Simulation summary

formula	space group	case	method	volume per atom [Å³/atom]	expt.
B2 TiCu	Pm-3m	started as CsCl type	SevenNet-0 (machine-learned potential)	14.6	TiCu (P4/mmm): volume 14.08 Å³/atom (diffraction)
tetragonal CuI	-	-	PET-MAD-S 1.6+D3(BJ) (machine-learned potential)	25.9	CuI (F-43m): volume 29.08 Å³/atom (diffraction)
ordered Cd0.75Hg0.25S0.75Se0.25	Pm	uniaxial [001] strain of -1.5%	SevenNet-l3i5 (machine-learned potential)	27.2	-
Ga2NI	P-6m2	-	DFT (LDA)	20.6	-